Simulation summary

InGeSb2 [#166] by PBEsol => density of states within about 0.2 eV of the Fermi level 0.508 states/eV per atom, mean Fermi velocity 9.951 10⁵ m/s
Ti2Ge [P63/mmc], on the lattice of Ti2Sn by r2SCAN => lowest optical phonon at the zone centre (negative if imaginary) 113.8 cm⁻¹
ordered AlP0.75As0.25 [#115], (001) plane strained biaxially by +2% by rSCAN => computed band gap 1.7 eV
Ca2LaNbO6 [#146], (0001) plane strained biaxially by -1% by PBEsol => volume 14 Å³ per atom
Hf3Ta2NbC6 [P-3m1] by HSE12+SOC => density of states within about 0.4 eV of the Fermi level 0.220 states/eV per atom
Nb8TeS3 [I4mm] by HSE12s => density of states within about 0.4 eV of the Fermi level 0.489 states/eV per atom
cubic diamond (C) by TPSS => computed band gap 4.3 eV [observed: band gap 5.5 eV (diamond, 298 K)]
WCrN [#129] by OFR2 => computed band gap 0.0 eV
La3Y3Al2C2 [#69] by PBEsol (remark: doubtful: the cell and its end members may not have kept one structure) => energy of mixing from Y3AlC and La3AlC in the Pm-3m structure 36.53 meV/atom
Yb3LuCo8 [#115] by HISS => computed band gap 0.0 eV
Cu3ScAl2O6 [C2/m] by PBE0 (remark: doubtful: it includes the strain energy of another functional's geometry) => energy of mixing from CuAlO2 and CuScO2 in the R-3m structure 35.85 meV/atom
ordered Mg0.5Zn0.5Se [#8] by WC => volume 25 Å³ per atom
Ruddlesden–Popper Sr3Ti2O7 [#139], (001) plane strained biaxially by +0.8% by r²SCAN+D3(BJ)-ATM (remark: without LO-TO splitting) => top optical phonon 704 cm⁻¹
MoNbAl2 [#123], lattice parameters set to TiNbAl2 values by PBEsol (remark: doubtful) => mean Fermi velocity 4.747 10⁵ m/s
Zr2Ir3In2 [#166] by HSE06 (remark: without LO-TO splitting) => top optical phonon 213 cm⁻¹
FeNiP [#189], shear strain of +5.4% between the [11-20] and [0001] directions by HSE06 => computed band gap 0.0 eV
Mo2Al2C [P63/mmc] by r²SCAN+rVV10+SOC => density of states within about 0.2 eV of the Fermi level 0.346 states/eV per atom
ZrTiSi [#129] by PET-OMat-S (machine-learned potential) => shear modulus (Hill average) 54.89 GPa, Young's modulus (Hill average) 143.3 GPa, elastic constant C11 156.6 GPa, elastic constant C12 118.8 GPa, elastic constant C13 78.13 GPa, elastic constant C33 248.1 GPa
L12 Mn3Ge [#221], +2.4% strain along [001], no Poisson relaxation by SCAN+rVV10 => density of states within about 0.2 eV of the Fermi level 0.697 states/eV per atom, mean Fermi velocity 2.290 10⁵ m/s, spin polarisation near the Fermi level -28.72 %, largest spin moment on one atom 3.104 μB, energy relative to the unstrained cell 5.986 meV/atom, uniaxial stress, positive in tension 3.269 GPa [observed: unstrained Mn3Ge (Pm-3m): ordered moment 0.87 μB (powder, for Mn, saturation magnetisation per Mn)]
YMn2SiP [#107] by HSE06 (remark: doubtful) => lowest optical phonon at the zone centre (negative if imaginary) 156.6 cm⁻¹
Cd2SnSiAs4 [I-42m], +1.2% uniaxial strain along [100] by r2SCAN => density of states within about 0.2 eV of the Fermi level 0.049 states/eV per atom, energy relative to the unstrained cell 0.556 meV/atom, uniaxial stress, positive in tension 0.573 GPa
Pb3SrTa2O9 [P63/m] by PBEsol => mean electronic relative permittivity 5.291, long-wavelength refractive index (mean over directions) 2.300, birefringence (extraordinary less ordinary index) -0.417
Rb4HCl3 [#65], under 2 GPa by r2SCAN (remark: without LO-TO splitting) => top optical phonon 558 cm⁻¹
Sr2ZnSe2F2 [P-4m2] by SevenNet-l3i5 (machine-learned potential) => energy of formation -2.5 eV per atom
BaCu2GeS3Se [#1], (100) plane strained biaxially by +2% by r²SCAN0 => computed band gap 2.9 eV
Hf2NbRh6Zn3 [#71], uniaxial strain ∥ [010]: -2.25% by PBEsol+DMFT => largest lasting moment of a d shell in the paramagnet 0.063 μB, largest instantaneous moment of a d shell 1.680 μB, mass enhancement of the quasiparticles 1.088
ordered Ca0.5Sr0.5F [#166] by vdW-DF3-opt1 => density of states within about 0.2 eV of the Fermi level 0.478 states/eV per atom, mean Fermi velocity 2.460 10⁵ m/s
Hf3WO8 [#71] by HSE06 => energy of formation -3.0 eV per atom
LiAgO2 [#15] by HSE06 => density 5.111 g/cm³, mean distance to the nearest neighbour 1.960 Å, lattice constant a 5.524 Å, lattice constant b 6.217 Å, lattice constant c 5.728 Å, β of the conventional cell 104.1 °
K2PtS2 [#36] by LDA (remark: doubtful: it includes the strain energy of another functional's geometry) => energy of formation -1.0 eV per atom
TiNiCuAl [#216] by MS-B86bl => energy of formation -0.5 eV per atom
ordered PtS1.5Te0.5 [#156] by rVV10 => volume 21 Å³ per atom